## ZnMg2O3 (Immm, no. 71)
rigid-ion Morse (force field) results
average volume per atom: 9.4 A^3/atom

## GeMoO5 (Pmn21), +3% uniaxial strain along [010]
DFT (LDA) results
average DOS within approximately ±0.4 eV of the Fermi level: 0.208 states/eV per atom

## MoReSe4 (P-6m2), on the lattice of MoReS4
DFT-r2SCAN results
remark: doubtful
average DOS within approximately ±0.2 eV of the Fermi level: 0.490 states/eV per atom

## Ti2Zr3Si3 (P63/mcm, no. 193)
RPBE results
average volume per atom: 18.0 A^3/atom

## ordered Ge0.0625Si0.9375 (P3m1, no. 156), +3.6% shear deformation between [0001] and [11-20]
GFN1-xTB (tight binding) results
remark: doubtful: the gap is so narrow that the bands may be inverted
average electron effective mass: 0.33 m₀

## copper(I) tetrafluoroborate (Cmcm, no. 63), with the lattice vectors of NaBF4
LAK results
average electron effective mass: 0.65 m₀

## silver tantalate (R-3c, no. 167), uniaxial strain ∥ [1-100]: +4.5%, transverse dimensions constant
DFT-PBEsol results
average distance from each atom to its closest neighbor: 2.094 angstrom
shortest center-to-vertex distance in the Ag coordination polyhedron: 2.451 angstrom
distance from silver to the furthest atom in its first coordination sphere: 2.494 angstrom

## AuCoNbY (Amm2, no. 38), at a pressure of 6 GPa
DFT-r2SCAN results
average DOS within approximately ±0.2 eV of the Fermi level: 0.459 states/eV per atom
average Fermi velocity: 3.825 10⁵ m/s

## CsCl-type rubidium chloride, uniaxial strain ∥ [110]: +2.4%
RPBE results
average volume per atom: 35.2 A^3/atom
experiment: unstrained RbCl (Fm-3m): volume 35.63 Å³/atom (diffraction)

## NbHf3O8 (Pmm2, no. 25)
PET-OMAD-S (machine-learned potential) results
average volume per atom: 10.7 A^3/atom

## ordered In0.75Ga0.25Te0.5Se0.5 (P3m1, no. 156), uniaxial strain ∥ [1-100]: +2%
r²SCAN+D4 results
calculated Eg: 0.51 eV

## BaTiSe2H2 (Pmm2)
DFT-PBEsol results
remark: doubtful: it includes the strain energy of another functional's geometry
formation energy from the elements: -0.92 eV atom⁻¹